DFT results

- Fe2PtNi in Pmmm: DFT (PBEsol) density of states within about 0.2 eV of the Fermi level 0.633 states/eV per atom, mean Fermi velocity 4.072 10⁵ m/s, spin polarisation near the Fermi level -40.42 %, largest spin moment on one atom 2.670 μB
- Ga6Te3SeS2, isolated sheet: PET-OMAD-S+D3(BJ) (machine-learned potential) mean in-plane Young's modulus of the sheet 62.76 N/m
- MoSi4C5 in P3m1, neutral C vacancy (site 4 of 5), 40-atom cell, from the pure elements: DFT-LDA (remark: doubtful: it includes the strain energy of another functional's geometry) formation energy 2.25 eV
- LaTaN2O in Fmmm, C_{N} (6-fold site), substitution level 1/12: DFT (PBEsol) (remark: doubtful) net spin moment of the cell 0.242 μB, largest spin moment on one atom 0.065 μB
- hcp Y: MEAM (force field) volume 33.2 Å³/atom [measured: volume = 33.79 Å³/atom (diffraction)]
- In3Ga2P3As2 in R3m, (11-20) surface, 4.1 Å film: PBE+D3 electron affinity 3.70 eV
- Ta5VN6 in P-6: r2SCAN meta-GGA volume 11.1 Å³/atom
- CaHfO2F2 in R3m, (11-20) surface, 7.3 Å thin film: HSE06@PBE ionization potential 7.25 eV
- rutile GeO2 in P4_2/mnm, Bi_{Ge}, substitution level 1/8: DFT (PBE) lattice constant a 4.596 Å, lattice constant c 2.991 Å, mean distance from the doped site to its 6 nearest neighbours 2.152 Å, change in volume per atom 7.976 %
- Si4GeC3 in P-43m: r2SCAN meta-GGA (remark: doubtful) density of states within about 0.4 eV of the Fermi level 0.088 states/eV per atom
- LaY3Al4O12 in Im-3m: MACE-MPA-0+D3(BJ) (machine-learned potential) volume 10.2 Å³/atom
- RuNi7Si4 in C2/m, (100) surface, 15.2 Å thin film: DFT (PBEsol) work function 4.47 eV
- ordered Zr0.5Ti0.5Se1.5Te0.5 in Pm, isolated sheet, 2-layer-thick film: DFT-LDA (remark: doubtful) density of states within about 0.2 eV of the Fermi level 0.260 states/eV per atom
- Al3P2As in P3m1: PET-OMat-S (machine-learned potential) elastic constant C44 38.89 GPa
- WMoS4 in P-6m2, Ta substituting for W, 1 in 4: DFT (PBEsol) (remark: doubtful) computed widest gap near the Fermi level 0.330 eV [measured: undoped WMoS4 (alloy, P63/mmc): band gap = 1.4 eV (photoluminescence at ambient conditions)]
- ordered TiS0.5Se1.5 in P3m1, V_{Se}⁰ (site 2 of 3), 24 atoms/cell: PBE+D3(BJ) mean outward shift of the defect site's first shell of neighbours 0.115 Å, largest shift of a host atom 0.117 Å